| crystal | symmetry | system | experiment | method | remark | result |
|---|---|---|---|---|---|---|
| tantalum pentoxide | #139 | - | - | DFT (PBEsol) | - | energy relative to the Pmm2 structure 120.2 meV/atom |
| ordered CdS$_{0.375}$Te$_{0.625}$ | #156 | -1% [0001] uniaxial strain | - | SCAN | - | calculated smallest direct gap 0.415 eV |
| cubic yttrium oxide | - | - | formation enthalpy = -3.9494 eV/atom (298 K) | r2SCAN+D3(BJ) | - | formation energy -3.93 eV per atom |
| ordered Ba$_{0.5}$Sr$_{0.5}$Zr$_{0.5}$Ti$_{0.5}$O$_3$ | #25 | (001)-plane biaxial strain: +4.5%, cell clamped out of plane | - | HSEsol | - | calculated band gap 3.73 eV |
| MgCr4O8 | F-43m | spins ferromagnetic | - | DFT (PBE) | - | net magnetic moment 0.77 μB per atom |
| Co$_3$NiSi$_8$ (cobalt nickel silicide) | #65 | biaxially strained by -3% in the (001) plane | - | GFN1-xTB (tight binding) | - | energy relative to the unstrained cell 17.60 meV/atom; mean in-plane stress, positive in tension -7.739 GPa |
| SiGe | P63/mmc | - | - | PBE+D2 | - | density of states within about 0.2 eV of the Fermi level 0.365 states/eV per atom |
| In2AlNAs2 | Imm2 | - | - | DFT (PBEsol) | - | volume 21.0 Å³ per atom |
| HfWTa2Si4 | Pm | - | - | DFT (PBEsol) | - | formation energy -0.46 eV per atom |
| ordered GaSe$_{0.25}$S$_{0.75}$ | - | 2D sheet, in-plane uniaxial ε = +0.8%, ⊥ shortest lattice translation | - | r2SCAN+D3(BJ) | - | mean electron effective mass 0.22 electron masses |
| LiBiTi$_2$O$_6$ (lithium bismuth titanium oxide) | #123 | - | - | DFT (PBE) | - | formation energy -2.33 eV per atom |
| KLaTi$_2$O$_6$ (potassium lanthanum titanium oxide) | #8 | - | - | DFT (PBE) | - | calculated band gap 2.12 eV |
| PdNiGe2 | Pmn21 | - | - | LAK | - | density of states within about 0.2 eV of the Fermi level 0.283 states/eV per atom |
| AgAuHgSiS$_4$ | #82 | - | - | DFT (PBE) | - | mean electron effective mass 0.09 electron masses |
| Al2PAs | Pmn21 | - | - | DFT-LDA | - | bulk modulus 81 GPa |
| CdZrO$_2$Br$_2$ | #99 | 1 GPa | - | DFT-LDA | - | volume 17.5 Å³ per atom |
| ordered Sn$_{0.25}$Ge$_{0.75}$Te | #8 | (001)-plane biaxial strain: +2.4%, cell clamped out of plane | - | SCAN | - | energy relative to the unstrained cell 7.767 meV/atom; mean in-plane stress, positive in tension 1.752 GPa |
| manganese selenide | #119 | at the lattice parameters of MnS | - | DFT (PBE) | - | largest spin moment on one atom 3.714 μB |
| Re3Fe3Pd2 | Amm2 | - | - | LAK | doubtful: it includes the strain energy of another functional's geometry | formation energy 0.33 eV per atom |
| LaYSc$_2$O$_6$ (lanthanum yttrium scandium oxide) | #8 | +1.5% [100] uniaxial strain | - | HSE06 hybrid DFT | - | calculated band gap 4.85 eV |
| Sc3Al2N5 | C2/m | - | - | PET-OMAD-S (machine-learned potential) | - | formation energy -1.72 eV per atom |
| B2 TiRu | #221 | - | formation enthalpy = -154 kJ/mol (calorimetry) | DFT (PBEsol) | - | formation energy -0.75 eV per atom |
| SnC9Si6 | P3m1 | - | - | PET-MAD-S 1.6 (machine-learned potential) | - | shear modulus (Hill average) 44.28 GPa; Young's modulus (Hill average) 122.0 GPa; elastic constant C11 304.4 GPa; elastic constant C12 107.7 GPa; elastic constant C13 95.81 GPa; elastic constant C33 293.9 GPa |
| Cu$_3$AsS$_4$ | #31 | biaxially strained by -1.5% in the (001) plane | - | DFT (PBEsol) | - | longest distance from Cu to its first shell of neighbours 2.262 Å; strain normal to the (001) plane 0.935 % |